Al3InN4 (Pm-3m)
functional: PET-MAD-S 1.6 (machine-learned potential)
volume: 10 Å³ per atom

Ba3ZrTi2O9 (Cmm2, No. 35), at 5 GPa
functional: PW91
volume: 13 Å³ per atom

VMoN2 (P-6m2, No. 187), (0001)-plane biaxial strain: +1%
functional: r2SCAN
volume: 9 Å³ per atom

PdZnAl6 (Pmmm, No. 47), uniaxially strained by -2% along [100]
functional: PET-MAD-S 1.6 (machine-learned potential)
volume: 15 Å³ per atom

InGaAl2Se6 (P-3m1, No. 164), (10-10)-plane biaxial strain: +3%
functional: PBE+D3(BJ)
volume: 24 Å³ per atom

ScSr2VO6 (P4/mmm, No. 123)
functional: PET-MAD-S 1.6 (machine-learned potential)
volume: 12 Å³ per atom

AuCuSn2 (P-3m1, No. 164), uniaxially strained by -0.75% along [1-100]
functional: revPBE+D3(BJ)
volume: 20 Å³ per atom

IrNi2GeSi2 (Pmm2, No. 25), at 4 GPa
functional: PET-OMAD-S (machine-learned potential)
volume: 12 Å³ per atom

MoPt2Si3 (Pmc2_1, No. 26)
functional: r2SCAN
volume: 15 Å³ per atom
experimental value: volume = 14.57 Å³/atom (293 K, diffraction)

MnAlO3 (P-1, No. 2)
functional: SevenNet-l3i5 (machine-learned potential)
volume: 10 Å³ per atom

rock-salt ZrN
functional: LAK
volume: 12 Å³ per atom
experimental value: volume = 11.99 Å³/atom (diffraction)

Sb (P4/mmm, No. 123)
functional: r2SCAN
volume: 29 Å³ per atom
experimental value: Sb (R-3m): volume = 29.96 Å³/atom (4 K, diffraction)

HfTiV2O8 (C222, No. 21), (010)-plane biaxial strain: -1.5%
functional: PBEsol
volume: 12 Å³ per atom

Si2GeO6 (C222, No. 21), (001)-plane biaxial strain: +1.5%
functional: rigid-ion Morse (force field)
volume: 15 Å³ per atom

Co3Al (Pm-3m)
functional: EAM (force field)
volume: 12 Å³ per atom

MgHg2N2 (I4/mcm, No. 140)
functional: PET-OMat-S (machine-learned potential)
volume: 18 Å³ per atom